Computed values

AuAg2Sn4 (space group C2/m, No. 12), (001) in-plane biaxial strain of +3%; HSE12s; mean density of states in a window of roughly ±0.2 eV centred on EF 0.344 states/eV per atom
NbPt3 (space group P21/m), at 15 GPa; r²SCAN; cell length a 4.820 Å; cell length b 5.483 Å; length of lattice vector c 9.195 Å; volumetric mass density 18.86 g cm⁻³; avg. NN distance rNN 2.720 Å; shortest Nb–X distance (X in the first shell) 2.700 Å; vs experiment: NbPt3 (P21/m): b = 5.537 Å (on the paper's own axes)
Ru3NiGa2 (space group P-3m1, No. 164); PET-OMat-S (machine-learned potential); elastic stiffness constant C44 80.99 GPa; Poisson's ratio (Voigt–Reuss–Hill average) 0.303; polycrystalline longitudinal elastic wave velocity vl 5.654 km/s; polycrystalline shear wave velocity 3.005 km/s; Debye temperature from elastic wave velocities 420.9 K
NaO2I (space group C2/c); HSEsol; computed Eg (direct) 1.924 eV; median optical excitation energy 6.221 eV
CsBaAs (space group P-62m); SevenNet-0 (machine-learned potential); volume per atom 41.6 Å^3/atom
KMg2BO3F2 (space group R32, No. 155); GGA-PBEsol; volumetric mass density 2.069 g cm⁻³; avg. NN distance rNN 1.762 Å; cell length a 4.889 Å; length of lattice vector c 21.45 Å; average of the 4 shortest interatomic distances from the Mg site 1.920 Å
TaPt4S6Se4 (space group P3m1); r2SCAN+rVV10; formation energy -0.59 eV/atom
MgTaCo2 (space group Fm-3m, No. 225); SCAN; net magnetization 0.27 μB per atom